formula  symmetry  functional  remark  result  observed
Mn(OH)F  #164  r2SCAN+U+rVV10  the magnetic order is undecided  largest site-resolved magnetic moment 4.27 μB; spontaneous magnetization 0.00 T; energetic preference for ferromagnetism over the lowest-lying alternative ordering 0.0 meV per magnetic atom  -
Ca5Te3  #139  r2SCAN+rVV10  the magnetic order is undecided  largest site-resolved magnetic moment 0.07 μB; spontaneous magnetization 0.00 T; spin polarization ratio at the Fermi energy (absolute value) 55 %; energetic preference for ferromagnetism over the lowest-lying alternative ordering 0.0 meV per magnetic atom  -
Sr3CrO5  P4/ncc  r2SCAN meta-GGA  -  largest site-resolved magnetic moment 1.47 μB; spontaneous magnetization 0.00 T; energetic preference for ferromagnetism over the lowest-lying alternative ordering -1 meV per magnetic atom  -
Tc5FeRh2  #38  r2SCAN meta-GGA  -  largest site-resolved magnetic moment 2.56 μB; spontaneous magnetization 0.00 T; spin polarization ratio at the Fermi energy (absolute value) 0.00 %; energetic preference for ferromagnetism over the lowest-lying alternative ordering -67 meV per magnetic atom  -
RbKNaFeF6  F-43m  r2SCAN+U  -  largest site-resolved magnetic moment 4.09 μB; spontaneous magnetization 0.00 T; energetic preference for ferromagnetism over the lowest-lying alternative ordering -1 meV per magnetic atom  -
NaSr2Co8Al6Si2  #123  r2SCAN meta-GGA  the magnetic order is undecided  largest site-resolved magnetic moment 0.60 μB; spontaneous magnetization 0.01 T; spin polarization ratio at the Fermi energy (absolute value) 14 %; energetic preference for ferromagnetism over the lowest-lying alternative ordering -4 meV per magnetic atom  -
ScAl  #119  GGA-PBEsol  the magnetic order is undecided  largest site-resolved magnetic moment 0.34 μB; spontaneous magnetization 0.00 T; spin polarization ratio at the Fermi energy (absolute value) 0.00 %; energetic preference for ferromagnetism over the lowest-lying alternative ordering -2 meV per magnetic atom  -
Cu9O10  #2  r2SCAN+U+rVV10  -  largest site-resolved magnetic moment 0.63 μB; spontaneous magnetization 0.00 T; energetic preference for ferromagnetism over the lowest-lying alternative ordering -47 meV per magnetic atom  -
KNiO2  #122  r2SCAN+U  -  largest site-resolved magnetic moment 1.81 μB; spontaneous magnetization 0.00 T; energetic preference for ferromagnetism over the lowest-lying alternative ordering -175 meV per magnetic atom  -
Ag16RhB15O32  #1  r2SCANh  the magnetic order is undecided  largest site-resolved magnetic moment 0.99 μB; spontaneous magnetization 0.03 T  -
LaMnTi2O6  Pmc21  r2SCAN meta-GGA  -  largest site-resolved magnetic moment 4.15 μB; spontaneous magnetization 0.41 T; spin polarization ratio at the Fermi energy (absolute value) 100 %; energetic preference for ferromagnetism over the lowest-lying alternative ordering -18 meV per magnetic atom  -
La2Ni3  #166  r2SCAN meta-GGA  -  largest site-resolved magnetic moment 0.29 μB; spontaneous magnetization 0.17 T; spin polarization ratio at the Fermi energy (absolute value) 36 %  -
NiAlBO4  Pnma  r2SCAN+U  -  largest site-resolved magnetic moment 1.71 μB; spontaneous magnetization 0.00 T; energetic preference for ferromagnetism over the lowest-lying alternative ordering -4 meV per magnetic atom  -
Ir5Al4Si  #166  r2SCAN meta-GGA  the magnetic order is undecided  largest site-resolved magnetic moment 0.29 μB; spontaneous magnetization 0.10 T; spin polarization ratio at the Fermi energy (absolute value) 65 %; energetic preference for ferromagnetism over the lowest-lying alternative ordering 4 meV per magnetic atom  -
Li31MnO8SeCl15  #6  r2SCAN meta-GGA  -  largest site-resolved magnetic moment 3.80 μB; spontaneous magnetization 0.00 T; energetic preference for ferromagnetism over the lowest-lying alternative ordering -1 meV per magnetic atom  -
Ni4Al5O  #115  r2SCAN meta-GGA  -  largest site-resolved magnetic moment 0.10 μB; spontaneous magnetization 0.01 T; spin polarization ratio at the Fermi energy (absolute value) 9 %; energetic preference for ferromagnetism over the lowest-lying alternative ordering 8 meV per magnetic atom  -
Fe2NiRu  #225  r2SCAN meta-GGA  -  largest site-resolved magnetic moment 3.22 μB; spontaneous magnetization 0.00 T; spin polarization ratio at the Fermi energy (absolute value) 0.00 %; energetic preference for ferromagnetism over the lowest-lying alternative ordering -20 meV per magnetic atom  -
TiTcSb  #216  r2SCAN meta-GGA  -  largest site-resolved magnetic moment 0.76 μB; spontaneous magnetization 0.25 T; spin polarization ratio at the Fermi energy (absolute value) 30 %; energetic preference for ferromagnetism over the lowest-lying alternative ordering 27 meV per magnetic atom  -
Mg10Ni5Sc4O21  #12  HSE06 hybrid DFT  -  largest site-resolved magnetic moment 1.69 μB; spontaneous magnetization 0.00 T  -
Ni8O7  #11  r2SCAN meta-GGA  -  largest site-resolved magnetic moment 1.57 μB; spontaneous magnetization 0.00 T; spin polarization ratio at the Fermi energy (absolute value) 0.00 %; energetic preference for ferromagnetism over the lowest-lying alternative ordering -146 meV per magnetic atom  -
MnTiV4O14  #147  r2SCAN+U  the magnetic order is undecided  largest site-resolved magnetic moment 2.55 μB; spontaneous magnetization 0.11 T; energetic preference for ferromagnetism over the lowest-lying alternative ordering 0.0 meV per magnetic atom  -
triclinic BiNiO3  -  r2SCAN+U  -  largest site-resolved magnetic moment 1.66 μB; spontaneous magnetization 0.00 T; energetic preference for ferromagnetism over the lowest-lying alternative ordering -57 meV per magnetic atom  ordered moment 1.76 μB (for Ni, 5 K, neutron powder diffraction)
MnAl30HfO48  P1  r2SCAN meta-GGA  the magnetic order is undecided  largest site-resolved magnetic moment 4.05 μB; spontaneous magnetization 0.09 T; energetic preference for ferromagnetism over the lowest-lying alternative ordering 0.0 meV per magnetic atom  -
PbNiO3  #161  HSE06 hybrid DFT  -  largest site-resolved magnetic moment 1.69 μB; spontaneous magnetization 0.00 T; energetic preference for ferromagnetism over the lowest-lying alternative ordering -35 meV per magnetic atom  -